DFT results

rutile-type RuO2, substitutional Ir impurity at the Ru site, 1 out of 8
functional: GGA-PBE
density of states within about 0.4 eV of the Fermi level: 0.580 states/eV per atom

wurtzite CdTe, (10-10) face, film thickness 11.9 Å
functional: GGA-PBEsol
ionization potential: 5.26 eV
observed: CdTe (F-43m): ionisation energy 5.7 eV

trigonal PbSi5C6 (space group P3m1), neutral antisite Si on the C sublattice (site 2 of 6), 36-atom simulation cell, with respect to the elemental phases
functional: MACE-MPA-0 (machine-learned potential)
defect formation energy: 2.98 eV

orthorhombic SnSi5 (space group Imm2), (010) face, H-passivated thin film, t = 11.9 Å
functional: HSE06@PBE
ionization potential: 4.57 eV

orthorhombic TiMo (space group Cmmm), (010) face, film thickness 11.6 Å
functional: SevenNet-l3i5 (machine-learned potential)
surface energy: 1.86 J/m²

tetragonal LaCo2Ge2 (space group I4/mmm)
functional: GGA-PBE
lattice constant a: 4.068 Å
lattice constant c: 10.45 Å
density: 7.718 g/cm³
mean distance to the nearest neighbour: 2.531 Å
shortest distance between two atoms: 2.362 Å
observed: a = 4.11, c = 10.26 Å (powder X-ray diffraction)

orthorhombic AuAlSe2 (space group Pmn21)
functional: SevenNet-0+D3(BJ) (machine-learned potential)
energy of formation: -0.48 eV per atom

rock-salt HfC (space group Fm-3m)
functional: GGA-PBE
bulk modulus: 251 GPa
observed: bulk modulus 242 GPa (B1 NaCl, 298 K)

monoclinic MgPb4Se3Te2 (space group Cm)
functional: GGA-PBE
remark: doubtful
mean electron mass: 0.21 electron masses

orthorhombic TiVGe2Si2 (space group F222)
functional: GGA-PBEsol
density of states within about 0.4 eV of the Fermi level: 0.384 states/eV per atom

Ti2GaC MAX phase (space group P63/mmc), neutral Ga vacancy, 32-atom cell
functional: GGA-PBEsol
density of states within about 0.4 eV of the Fermi level: 0.475 states/eV per atom

LiCr3O8 (space group Pnnm), neutral O interstitial, 48-atom cell
functional: r2SCAN+rVV10
remark: not the ground state
net spin moment of the cell: 12 μB
largest spin moment on one atom: 2.298 μB

CuO, ultrathin sheet
functional: GGA-PBEsol
remark: doubtful: the average over energy may be far from the value at the Fermi level itself, and can even change the other way
density of states within about 0.4 eV of the Fermi level: 0.451 states/eV per atom

monoclinic HfTa2C3 (space group P2/m), substitutional Nb impurity at the Ta site (site 2 of 3), 12.5% Nb doping
functional: r²SCAN
density of states within about 0.4 eV of the Fermi level: 0.276 states/eV per atom

HgZnTe2 (space group R3m), (11-20) surface, 6.7 Å film
functional: HSEsol
computed smallest direct gap: 1.782 eV

orthorhombic MgSiN2 (space group Pna21), (010) surface, 13.0 Å film
functional: GGA-PBE
mean distance to the nearest neighbour: 1.808 Å
distance between the film's outermost nuclei: 11.75 Å
shortest distance between two atoms: 1.647 Å